Simulation summary

WZrS4 (#164)
functional: PBE+D3(BJ)
volume: 19.4 A^3/atom

HoFe6Al6 (#71)
functional: DFT (PBE)
volume: 14.0 A^3/atom

1T-tantalum(IV) sulfide (#164)
functional: DFT-LDA
volume: 17.9 A^3/atom
experiment: TaS2 (Fmm2): volume 35.06 Å³/atom (diffraction)

antifluorite dimagnesium plumbide, under uniaxial strain of -1% in the [110] direction
functional: PET-OMat-S (machine-learned potential)
volume: 27.4 A^3/atom
experiment: unstrained Mg2Pb (Fm-3m): volume 26.38 Å³/atom (293 K, diffraction)

CsCl-type ruthenium monosilicide
functional: DFT-LDA
volume: 12.2 A^3/atom

TiOTe (P3m1)
functional: MACE-MPA-0 (machine-learned potential)
volume: 19.7 A^3/atom

lithium orthoantimonate (#139)
functional: SevenNet-0 (machine-learned potential)
volume: 9.6 A^3/atom
experiment: Li3SbO4 (P2/c): volume 9.49 Å³/atom (293 K, diffraction)

In2O (Pn-3m)
functional: r2SCAN+rVV10
volume: 21.0 A^3/atom

silver bismuth diselenide (#156)
functional: DFT (PBEsol)
volume: 30.3 A^3/atom
experiment: AgBiSe2 (R-3m): volume 24.77 Å³/atom (diffraction)

Li2Ba2Mg2O5 (#164)
functional: MACE-MPA-0 (machine-learned potential)
volume: 13.4 A^3/atom

cobalt metal (#225)
functional: DFT-LDA
volume: 10.1 A^3/atom
experiment: volume 11.17 Å³/atom (diffraction)

Si2CSn (Pmm2), at 10 GPa
functional: DFT (PBEsol)
volume: 15.9 A^3/atom

LaNiIn3 (#221)
functional: DFT (PBE)
volume: 23.2 A^3/atom

Fe4Co3Pt (#65)
functional: EAM (force field)
volume: 11.4 A^3/atom

lead zirconate titanate 50/50 (#123)
functional: DFT (PBE)
volume: 13.6 A^3/atom

HfZr3Ti2N6 (#38), -1.5% (001) biaxial strain
functional: MACE-MPA-0 (machine-learned potential)
volume: 11.2 A^3/atom

InGaN2 (P3m1)
functional: DFT (r2SCAN)
volume: 13.4 A^3/atom

SmHfSi (#139)
functional: MACE-MPA-0 (machine-learned potential)
volume: 23.1 A^3/atom

HSe (#92)
functional: r2SCAN+D3(BJ)
volume: 18.2 A^3/atom

InGa2Sb3 (#44)
functional: DFT-LDA
volume: 29.7 A^3/atom

WMo (Cmmm), -4.5% biaxial strain in the (001) plane
functional: revTPSS
volume: 14.9 A^3/atom

SrLa (#221)
functional: PET-MAD-S 1.6 (machine-learned potential)
volume: 42.0 A^3/atom

Cu3Ga3Sn2 (P4mm)
functional: PET-OMAD-S (machine-learned potential)
volume: 17.0 A^3/atom

AgBaF3 (#221)
functional: PET-MAD-S 1.6 (machine-learned potential)
volume: 18.1 A^3/atom

Re2Se3Te (#164)
functional: PBE+D3(BJ)
volume: 20.1 A^3/atom

Pb3ZrSn2O9 (#25), +0.5% (001) biaxial strain
functional: DFT (PBEsol)
volume: 14.0 A^3/atom

cubic aluminium antimonide
functional: PET-OMAD-S+D3(BJ) (machine-learned potential)
volume: 28.2 A^3/atom
experiment: volume 28.86 Å³/atom (diffraction)

Hg3ZnTe4 (#115)
functional: DFT (PBE)
volume: 34.7 A^3/atom

Zn5Ga3 (#166)
functional: PET-OMAD-S (machine-learned potential)
volume: 15.6 A^3/atom

HgZn3Se2Te2 (#25), +0.5% (001) biaxial strain
functional: PET-OMat-S (machine-learned potential)
volume: 28.4 A^3/atom

Ba2SbTaO6 (Fm-3m)
functional: DFT (r2SCAN)
volume: 15.4 A^3/atom

CoCu (#166)
functional: MEAM (force field)
volume: 11.6 A^3/atom